Calculated properties

According to optB88-vdW, TaRh₂ (Cmmm) has a V/N of 15.2 A^3/atom.

According to DFT (r2SCAN), MgAlIn₂ (I-4m2) (+3% biaxial strain in the (001) plane) has a V/N of 22.4 A^3/atom.

According to SCAN+rVV10, zirconium ditelluride (R-3m) (at 1.5 GPa) has a V/N of 30.4 A^3/atom.

According to PET-OMat-S (machine-learned potential), L10 MnPd (P4/mmm) (remark: doubtful: it relaxed to a cell whose proportions differ from the given one's by over 8%) has a V/N of 15.2 A^3/atom. When MnPd (P4/mmm) is measured, the volume is 14.84 Å³/atom (diffraction).

According to vdW-DF3-opt1, AlPSiS (P3m1) has a V/N of 21.2 A^3/atom.

According to DFT (r2SCAN), LaMn₂O₆ (P-31m) has a V/N of 12.1 A^3/atom.

At the hybrid DFT (HSE06) level, Rh₂Ni₃ (Immm) (-1.5% biaxial strain in the (100) plane) shows a V/N of 12.4 A^3/atom.

According to revPBE0+SOC, BaCaAg2As2 (P-3m1) (+2% biaxial strain in the (11-20) plane) has a V/N of 26.3 A^3/atom.

According to hybrid DFT (HSE06), monoclinic hafnium molybdate (C2/c) (-1% biaxial strain in the (001) plane) has a V/N of 12.8 A^3/atom.

At the WC level, AuBSe₂ (I-42d) shows a V/N of 18.9 A^3/atom.

At the DFT (PBEsol) level, CsRbPtH₂ (R3m) shows a V/N of 29.0 A^3/atom.

At the HSE06+D3(BJ) level, Ca₂PbBr₆ (C2/m) (+1.2% biaxial strain in the (001) plane) shows a V/N of 32.7 A^3/atom.